{"compound": "Ba2BiK2Sb", "space_group": "P-4m2", "system": "-0.75% biaxial strain in the (100) plane", "method": "DFT (PBEsol)", "atomic volume [Å³ per atom]": 45.5}
{"compound": "FeRuTaZn", "space_group": "F-43m", "method": "HSE06 hybrid DFT", "remark": "doubtful: the result may have an error that comes from the set-up or the analysis", "lowest optical-branch frequency at the BZ center (negative for an imaginary mode) [cm⁻¹]": -189.3}
{"compound": "Ga2Mg2NP", "space_group": "Imma", "method": "r2SCAN meta-GGA", "formation energy from the elements [eV atom⁻¹]": -0.37}
{"compound": "rocksalt OSr", "space_group": "Fm-3m", "system": "at 8 GPa", "method": "DFT (PBEsol)", "remark": "without LO-TO splitting", "top zone-centre optical mode [cm⁻¹]": 250, "experiment": "OSr (Fm-3m) at ambient pressure: highest zone-centre phonon = 224.2 cm⁻¹ (TO mode)"}
{"compound": "AlCdTi6Zn4", "space_group": "C2/m", "method": "HSE06 hybrid DFT", "calculated bandgap energy [eV]": 0.00}
{"compound": "CsBaBr3", "space_group": "Pnma", "method": "r2SCAN meta-GGA", "formation energy from the elements [eV atom⁻¹]": -2.45}
{"compound": "Ba2BiInO6", "space_group": "R-3", "method": "DFT (PBEsol)", "mass per unit volume [g/cm^3]": 7.673, "mean distance to the closest neighbouring atom [angstrom]": 2.231, "length of lattice vector a [angstrom]": 5.995, "unit-cell edge length c [angstrom]": 14.48, "average distance from the In site to its 6 nearest neighbors [angstrom]": 2.154}
{"compound": "BaK2Mo2O8", "space_group": "R-3m", "system": "-2% uniaxial strain along [1-100]", "method": "MACE-MPA-0+D3(BJ) (machine-learned potential)", "strain energy [meV atom⁻¹]": 0.670, "tension-positive uniaxial stress [GPa]": -0.589}
{"compound": "InLiMg2Se4", "space_group": "Cm", "method": "RS-DDH", "calculated direct gap E_g,dir [eV]": 2.723}
{"compound": "N2Sr2Zn", "space_group": "C2/m", "method": "r2SCAN meta-GGA", "remark": "without LO-TO splitting", "top zone-centre optical mode [cm⁻¹]": 577}
{"compound": "AgAlO2", "space_group": "Pna21", "system": "-2.4% biaxial strain in the (001) plane", "method": "DFT (PBEsol)", "remark": "without LO-TO splitting", "top zone-centre optical mode [cm⁻¹]": 849, "experiment": "unstrained AgAlO2 (3-layer polytype, R-3m): highest zone-centre phonon = 711 cm⁻¹ (powder, Raman)"}
{"compound": "Ir3Os", "space_group": "Cmmm", "method": "DFT-LDA", "atomic volume [Å³ per atom]": 13.8}
{"compound": "Cd3Mg2S4Se", "space_group": "Imm2", "method": "PET-MAD-S 1.6 (machine-learned potential)", "formation energy from the elements [eV atom⁻¹]": -1.14}
{"compound": "BeZn2Te3", "space_group": "P3m1", "system": "at 2 GPa", "method": "LDA+U", "lowest optical-branch frequency at the BZ center (negative for an imaginary mode) [cm⁻¹]": 38.49}
{"compound": "ZrCuSi", "space_group": "P-6m2", "method": "DFT (PBEsol)", "DOS within ~0.4 eV of E_F [states/eV per atom]": 0.556, "highest Gamma-point phonon wavenumber of the calculated cell [cm⁻¹]": 401.6, "ħω_p,c [eV]": 4.465, "orientation-averaged ρλ product [10⁻¹⁶ Ω m²]": 11.66, "basal-plane ρλ [10⁻¹⁶ Ω m²]": 11.86, "c-axis resistivity–mean free path product [10⁻¹⁶ Ω m²]": 11.27}
{"compound": "Cd2Pb2SSe2Te", "space_group": "Amm2", "method": "HSE12s", "calculated direct gap E_g,dir [eV]": 1.602}